## B2 TiPt in Pm3̄m
PET-OMat-S (machine-learned potential) results
volume per atom: 16.0 Å^3/atom
observed: volume 16.26 Å³/atom (diffraction)

## Ge2Si in C2/m, +0.5% biaxial strain in the (001) plane
Tersoff (force field) results
volume per atom: 21.9 Å^3/atom

## tetragonal zirconium orthogermanate in P4̄m2
WC results
remark: doubtful: it includes the strain energy of another functional's geometry
ΔE_f: -2.37 eV/atom

## Fe2CoPt in P4mm
revTPSS results
electronic density of states near the Fermi level (within about 0.4 eV): 0.725 states/eV per atom
spin polarization P close to the Fermi level: -49.23 %
highest spin moment of any atom: 2.970 μB

## InCuS2 in P3m1
DFT-PBEsol results
crystal density: 5.327 g/cm^3
average nearest-neighbour interatomic distance: 2.327 angstrom
unit-cell parameter a: 3.751 angstrom
c-axis length: 6.203 angstrom
average In-site bond length (6 nearest neighbors): 2.655 angstrom
observed: InCuS2 (tetragonal, I-42d): density 4.73 g/cm³

## tetragonal SiIn in I4̄m2
DFT (LDA) results
electronic density of states near the Fermi level (within about 0.2 eV): 0.471 states/eV per atom
average electron speed at the Fermi level: 10.47 10⁵ m/s

## tetragonal CuBiOTe in P4/nmm
DFT (r2SCAN) results
volume per atom: 19.6 Å^3/atom

## trigonal ordered Ge₀.₆₂₅Si₀.₃₇₅ in P3m1, +0.8% strain applied along the [11̄00] axis
Tersoff (force field) results
volume per atom: 21.7 Å^3/atom